First-principles data

Crystal	Symmetry	Case	Functional	Volume [Å³ per atom]	lab value
CoFe$_3$	P4/mmm, tetragonal	-	r²SCAN+rVV10	11.3	-
ScAgBa$_2$O$_4$	P4/mmm, tetragonal	-	r²SCAN	17.9	-
OsTcTi$_2$	Fm$\bar{3}$m, cubic	-	r²SCAN	14.7	-
MnHg$_{17}$Mg$_{18}$S$_{36}$	C2, monoclinic	-	r²SCANh	24.0	-
Mo$_3$KSe$_3$	P6$_3$/m, hexagonal	-	r²SCAN	23.4	-
Al7SbC32N16H32Br24	C2	-	r²SCAN+D4	15.7	-
hexagonal HfB$_2$	-	no spin	r²SCAN	9.9	HfB2 (P6/mmm): volume = 9.90 Å³/atom (diffraction)
Nb$_3$C	Pmmn, orthorhombic	-	r²SCAN	15.3	-
PtCeSi$_2$	Cmcm, orthorhombic	-	r²SCAN	19.0	volume = 18.99 Å³/atom (diffraction)
SnGa$_3$Ba	I4mm, tetragonal	-	r²SCAN+rVV10	24.5	-
Fe	Im$\bar{3}$m, cubic	no spin	r²SCAN	10.2	Fe (Im-3m): volume = 11.76 Å³/atom (298 K, diffraction)
In$_2$Mg$_5$	Ibam, orthorhombic	-	r²SCAN	22.9	-
MgCd2Te3	Cc	-	r²SCAN+rVV10	34.2	-
CdCN$_2$	I$\bar{4}$2d, tetragonal	-	r²SCAN+rVV10	16.1	CdCN2 (R-3m): volume = 13.10 Å³/atom (diffraction)
Ta$_2$Ti$_3$C$_4$	C2/m, monoclinic	-	r²SCAN	11.7	-
ordered Ge$_{0.25}$Si$_{0.75}$O$_2$	P3$_2$21, trigonal	-	HSE06	13.2	-